Simulation summary

Hg2ZnO3 [Cmc21], (100) surface, 10.5 Å film by PBEsol → electron affinity 4.79 eV
(100)-oriented orthorhombic ordered Ga0.5Al0.5As0.5Sb0.5 surface [Pmm2], 6.3 Å thick layer by HISS → electron affinity 4.70 eV
CsSnBi [P63mc], (11-20) surface, 9.2 Å film by vdW-DF3-opt1 → electron affinity 3.07 eV
Rb4BeP2, (11-20) film, about 9 Å thick (on the ordered crystal's own axes), with Sn for the outermost Be by vdW-DF3-opt1 → electron affinity 2.75 eV
monoclinic PtSn4S9Se [Cm], 2D slab, N = 2 layers by r2SCAN+D3(BJ)+SOC (remark: doubtful) → electron affinity 5.04 eV
(101)-oriented tetragonal Al2ZnSe4 surface [I-42m], 9.7 Å thick layer by sX-LDA → electron affinity 4.06 eV
(100)-oriented orthorhombic ordered Mg0.4Cd0.6S0.6Se0.4 surface [Imm2], 8.3 Å thick layer by AM05 → electron affinity 3.79 eV
Ca2MnBr6, Se substituting for Br (next to 2 Ca and 1 Mn) in a sheet, 1 in 18 by HSE06 → electron affinity 5.67 eV
(010)-oriented monoclinic Cd2CaCs2S4 surface [C2/m], 6.3 Å thick layer by MS1 (remark: doubtful: the cell's symmetry or starting geometry may have kept it from a lower structure) → electron affinity 2.20 eV
trigonal GeS [P3m1], 2D slab, N = 3 layers by r2SCAN+rVV10 (remark: doubtful) → electron affinity 5.27 eV [lab value: GeS (Pnma): electron affinity 4.11 eV (photoemission ionisation energy minus band gap)]
trigonal ZrP2O6F2 [P-3m1], 2D slab, N = 2 layers by r²SCAN → electron affinity 3.42 eV
Pb2SnS2Se [P-3m1], (10-10) surface, 10.9 Å film by r2SCAN+rVV10 → electron affinity 3.97 eV